Calculated properties

InPOTeSe₂ in P1, No. 1
functional: hybrid DFT (HSE06)
computed band gap: 2.44 eV

MoCs₂OBr₅ in I4mm, No. 107, (001) biaxial strain, ε_∥ = +3%, ε_⊥ = 0
functional: AM05
computed band gap: 0.48 eV

lanthanum tantalate in P2/c, No. 13
functional: DD-RSH-CAM+SOC
computed band gap: 6.85 eV

Pt₂NiCr₅N₂ in I4/mmm, No. 139
functional: r2SCAN+rVV10
computed band gap: 0.00 eV

BaCuGa in P4/nmm
functional: HISS
computed band gap: 0.00 eV

stibnite-type bismuth sulfide, uniaxially strained by -0.8% along [001]
functional: DD-RSH-CAM+SOC
computed band gap: 1.43 eV
expt.: unstrained Bi2S3 (Pnma): band gap 1.3 eV (direct)

LiBSe2 in I-42d, at 4.5 GPa
functional: r2SCAN0
computed band gap: 3.42 eV

RuNaF₆ in R3̄, No. 148
functional: r2SCANh
computed band gap: 3.24 eV

V₂TaN₃ in P31m, No. 157
functional: DFT (r2SCAN)
computed band gap: 0.00 eV

SiBiTe₃ in R3̄, No. 148
functional: DD-r2SCANH
computed band gap: 1.34 eV
expt.: band gap 0.25 eV (infrared absorption edge)

tantalum pentoxide in Cmmm, No. 65, at p = 1.5 GPa
functional: hybrid DFT (HSE06)
computed band gap: 3.58 eV
expt.: Ta2O5 (phase not stated) at ambient pressure: band gap 4.2 eV (300 K)

ordered GaTe₀.₅S₀.₅ in P3̄m1, No. 164
functional: GW (G0W0 from PBEsol)
computed band gap: 1.52 eV

molybdenum in Im3̄m, No. 229, (111) in-plane biaxial strain of +1.6%
functional: hybrid DFT (HSE06)
computed band gap: 0.00 eV
expt.: unstrained Mo (Im-3m): band gap 0 eV (a metal, no gap)

Pb₅SrTe₆ in C2/m, No. 12, (010) biaxial strain, ε_∥ = +4.5%, ε_⊥ = 0
functional: DFT (PBEsol)
computed band gap: 1.05 eV

CuAu-ordered copper indium telluride
functional: hybrid DFT (HSE06)
computed band gap: 0.81 eV
expt.: CuInTe2 (I-42d): band gap 1.0 eV

PdTeO3 in P21/m, +1% biaxial strain in the (001) plane, other dimensions held
functional: DFT (LDA)
computed band gap: 0.50 eV

Bi₂OS₂ in Ibam, No. 72, [100], [001] shear strain component = +1.5%
functional: HISS+SOC
computed band gap: 1.77 eV
expt.: Bi2OS2 (P4/nmm): optical gap 0.99 eV (from a Tauc plot that assumes a direct transition, at an unstated temperature, by diffuse reflectance, on a powder)

kawazulite (Bi₂Te₂Se), [112̄0], [11̄00] shear strain component = +3.6%
functional: DFT (LDA)
computed band gap: 0.00 eV
expt.: Bi2Te2Se (R-3m): band gap 0.3 eV (n-type)

VTaZnO₆ in P1, No. 1, (001) in-plane biaxial strain of +3%
functional: hybrid DFT (HSE06)
computed band gap: 4.04 eV

LuCsS₂ in R3̄m, No. 166
functional: r2SCAN50
computed band gap: 5.48 eV

ordered AgInSe₀.₅Te₁.₅ in C2, No. 5
functional: HSEsol
computed band gap: 0.91 eV

ordered Cs₀.₅Rb₀.₅ZnSb in P3̄m1, No. 164, in the unit cell of CsRbZn₂As₂
functional: DFT (LDA)
computed band gap: 0.00 eV

Rh₃W in I4/mmm, No. 139, at p = 5 GPa
functional: hybrid DFT (HSE06)
computed band gap: 0.00 eV

ZrTaCN in Pmm2, No. 25
functional: DFT (LDA)
computed band gap: 0.00 eV